First-principles data

## Fe2NbSr3O9 (P-3m1, trigonal)
DFT-r2SCAN results
length of lattice vector a: 5.544 Å
c-axis lattice parameter: 6.816 Å

## TlAsF6 (thallium(I) hexafluoroarsenate) (R-3, rhombohedral)
DFT-HSE06 results
length of lattice vector a: 7.668 Å
c-axis lattice parameter: 7.771 Å
theoretical density: 4.951 g/cc
mean nearest-neighbour distance: 1.907 Å
minimum nearest-neighbour distance: 1.743 Å
experimental value: a = 7.55 Å (powder XRD)

## ordered Cd0.6Hg0.4Se (Imm2, orthorhombic), Cl incorporated on the Se sublattice (ClSe) (site 1 of 3), with 10% chlorine
DFT-r2SCAN results
length of lattice vector a: 4.380 Å
cell length b: 21.96 Å
c-axis lattice parameter: 6.201 Å
average nearest-neighbor distance at the 4-coordinate dopant site: 2.919 Å
change in average atomic volume: 2.420 %

## Al3Cr (I4/mmm, tetragonal), Mo incorporated on the Cr sublattice (MoCr), 1/8 substitution
DFT-r2SCAN results
length of lattice vector a: 3.818 Å
c-axis lattice parameter: 8.086 Å
average nearest-neighbor distance at the 12-coordinate dopant site: 2.759 Å
change in average atomic volume: 0.287 %

## AgCuZnSnSe4 (I-4), Hf substituting for Sn, 1 in 4
DFT-r2SCAN results
length of lattice vector a: 5.839 Å
c-axis lattice parameter: 11.54 Å
average nearest-neighbor distance at the 4-coordinate dopant site: 2.533 Å
change in average atomic volume: -0.283 %

## 2H-strontium nickelate
DFT-r2SCAN results
length of lattice vector a: 5.378 Å
c-axis lattice parameter: 4.735 Å
theoretical density: 5.441 g/cc
mean nearest-neighbour distance: 2.026 Å
mean O–neighbor distance (2 nearest neighbors): 1.859 Å
experimental value: a = 5.354, c = 4.856 Å (powder X-ray diffraction)

## AgAu2RhMg4 (R-3m, rhombohedral), Ca incorporated on the Mg sublattice (CaMg) (next to 3 Ag, 4 Au, 6 Mg and 1 Rh), 1/16 substitution
DFT-r2SCAN results
length of lattice vector a: 4.577 Å
c-axis lattice parameter: 22.67 Å
average nearest-neighbor distance at the 14-coordinate dopant site: 3.093 Å
change in average atomic volume: 2.350 %

## AlCuCoTi (F-43m, cubic), Zn incorporated on the Cu sublattice (ZnCu), 1/8 substitution
DFT-r2SCAN results
length of lattice vector a: 5.888 Å
average nearest-neighbor distance at the 8-coordinate dopant site: 2.577 Å
change in average atomic volume: 0.455 %

## NiY6I10 (P-1, triclinic), Te incorporated on the I sublattice (TeI) (site 2 of 5), with 10% tellurium
DFT-HSE06 results
length of lattice vector a: 7.624 Å
cell length b: 9.584 Å
c-axis lattice parameter: 9.716 Å
average nearest-neighbor distance at the 3-coordinate dopant site: 3.009 Å
change in average atomic volume: -0.554 %

## TiTaW4 (Cmmm), Hf substituting for Ti, 1 in 6
DFT-r2SCAN results
length of lattice vector a: 4.495 Å
cell length b: 9.689 Å
c-axis lattice parameter: 4.498 Å
average nearest-neighbor distance at the 8-coordinate dopant site: 2.830 Å
change in average atomic volume: 0.765 %

## Ga2AsBi (I-42d, tetragonal), Ge incorporated on the Bi sublattice (GeBi), with 10% germanium
DFT-r2SCAN results
length of lattice vector a: 5.974 Å
c-axis lattice parameter: 11.86 Å
average nearest-neighbor distance at the 4-coordinate dopant site: 2.463 Å

## AgFeZr4 (P4/mcc, tetragonal)
DFT-r2SCAN results
length of lattice vector a: 6.545 Å
c-axis lattice parameter: 5.637 Å
theoretical density: 7.269 g/cc
mean nearest-neighbour distance: 2.687 Å
minimum nearest-neighbour distance: 2.660 Å

## AlCu5Co2 (Pmm2, orthorhombic)
DFT-r2SCAN results
length of lattice vector a: 2.601 Å
cell length b: 3.517 Å
c-axis lattice parameter: 10.25 Å
theoretical density: 8.191 g/cc
mean nearest-neighbour distance: 2.524 Å
mean Cu–neighbor distance (12 nearest neighbors): 2.547 Å

## MoP2 (molybdenum diphosphide) (Cmc21, orthorhombic), Zr incorporated on the Mo sublattice (ZrMo), 1/12 substitution
DFT-r2SCAN results
length of lattice vector a: 3.200 Å
cell length b: 11.24 Å
c-axis lattice parameter: 5.014 Å
average nearest-neighbor distance at the 7-coordinate dopant site: 2.598 Å
change in average atomic volume: 1.905 %

## SnSrLi2Se4 (I-42m, tetragonal)
DFT-HSE06 results
length of lattice vector a: 7.021 Å
c-axis lattice parameter: 8.320 Å
theoretical density: 4.341 g/cc
mean nearest-neighbour distance: 2.631 Å
minimum nearest-neighbour distance: 2.522 Å

## HfNb2P (Cmcm), Mo substituting for Hf, 1 in 6
DFT-r2SCAN results
length of lattice vector a: 3.482 Å
cell length b: 9.848 Å
c-axis lattice parameter: 8.007 Å
average nearest-neighbor distance at the 15-coordinate dopant site: 3.103 Å
change in average atomic volume: -1.503 %

## AlB2-type VB2 (P6/mmm), Ru substituting for V, 1 in 8
DFT-PBEsol results
length of lattice vector a: 2.990 Å
c-axis lattice parameter: 3.017 Å
average nearest-neighbor distance at the 12-coordinate dopant site: 2.324 Å
change in average atomic volume: 1.426 %

## CuGaSn2O6 (R3), Bi substituting for Sn (site 2 of 2), 1 in 8
DFT-r2SCAN results
length of lattice vector a: 5.352 Å
c-axis lattice parameter: 13.99 Å
average nearest-neighbor distance at the 6-coordinate dopant site: 2.326 Å
change in average atomic volume: 2.417 %

## VCa2N3 (Cmc21, orthorhombic), Ta incorporated on the vanadium sublattice (Ta_V), 1/6 substitution
DFT-HSE06 results
length of lattice vector a: 11.02 Å
cell length b: 6.431 Å
c-axis lattice parameter: 5.146 Å
average nearest-neighbor distance at the 4-coordinate dopant site: 1.932 Å
change in average atomic volume: 1.446 %

## Y6Ge2As3Se (P-1)
DFT-r2SCAN results
length of lattice vector a: 4.073 Å
cell length b: 8.342 Å
c-axis lattice parameter: 9.251 Å

## inverse perovskite InTi3N, O incorporated on the N sublattice (ON), 1/8 substitution
DFT-r2SCAN results
length of lattice vector a: 4.182 Å
average nearest-neighbor distance at the 6-coordinate dopant site: 2.107 Å
change in average atomic volume: 0.060 %

## D0c AlPt3
DFT-r2SCAN results
length of lattice vector a: 5.479 Å
c-axis lattice parameter: 7.874 Å
theoretical density: 17.21 g/cc
mean nearest-neighbour distance: 2.601 Å
mean Al–neighbor distance (12 nearest neighbors): 2.760 Å
experimental value: AlPt3 (phase not stated): density = 17.453 g/cm³ (X-ray)

## Pd3Ta (P21/m, monoclinic)
DFT-r2SCAN results
length of lattice vector a: 4.863 Å
cell length b: 5.495 Å
c-axis lattice parameter: 9.261 Å
theoretical density: 13.66 g/cc
mean nearest-neighbour distance: 2.733 Å
lattice angle β of the conventional cell: 100.6 °

## GaTl2Hf (Fmmm, orthorhombic)
DFT-PBEsol results
length of lattice vector a: 5.862 Å
cell length b: 5.878 Å
c-axis lattice parameter: 9.804 Å
theoretical density: 12.92 g/cc
mean nearest-neighbour distance: 2.931 Å
mean Hf–neighbor distance (12 nearest neighbors): 3.119 Å

## Ni13Cr2 (P-1, triclinic)
DFT-r2SCAN results
length of lattice vector a: 4.260 Å
cell length b: 6.011 Å
c-axis lattice parameter: 6.483 Å

## hexagonal boron nitride, Fe incorporated on the B sublattice (FeB), 1/24 substitution
r²SCAN+rVV10 results
length of lattice vector a: 2.516 Å
c-axis lattice parameter: 6.631 Å
average nearest-neighbor distance at the 3-coordinate dopant site: 1.838 Å
change in average atomic volume: 2.856 %

## ZrYN2 (R-3m, rhombohedral), Nb incorporated on the Zr sublattice (NbZr), 1/7 substitution
DFT-r2SCAN results
length of lattice vector a: 3.315 Å
c-axis lattice parameter: 16.43 Å
average nearest-neighbor distance at the 6-coordinate dopant site: 2.309 Å
change in average atomic volume: -0.898 %

## Ga3Al4As2Sb5 (P1)
DFT-r2SCAN results
length of lattice vector a: 4.266 Å
cell length b: 7.377 Å
c-axis lattice parameter: 12.76 Å

## SnRhIrHf (I-4m2, tetragonal)
DFT-r2SCAN results
length of lattice vector a: 4.226 Å
c-axis lattice parameter: 7.517 Å

## WNb5C2N4 (Imm2, orthorhombic), Ta incorporated on the Nb sublattice (TaNb) (site 1 of 3), 1/10 substitution
DFT-r2SCAN results
length of lattice vector a: 2.960 Å
cell length b: 17.18 Å
c-axis lattice parameter: 5.131 Å
average nearest-neighbor distance at the 6-coordinate dopant site: 2.227 Å
change in average atomic volume: -0.053 %

## Nb4B2SnSe (Amm2, orthorhombic)
DFT-r2SCAN results
length of lattice vector a: 12.87 Å
cell length b: 3.368 Å
c-axis lattice parameter: 5.847 Å
theoretical density: 7.744 g/cc
mean nearest-neighbour distance: 2.407 Å
mean Se–neighbor distance (6 nearest neighbors): 2.687 Å

## Ga6P5Sb (P3m1), In substituting for Ga (site 2 of 6), 1 in 24
DFT-r2SCAN results
length of lattice vector a: 3.935 Å
c-axis lattice parameter: 19.51 Å
average nearest-neighbor distance at the 4-coordinate dopant site: 2.580 Å
change in average atomic volume: 1.023 %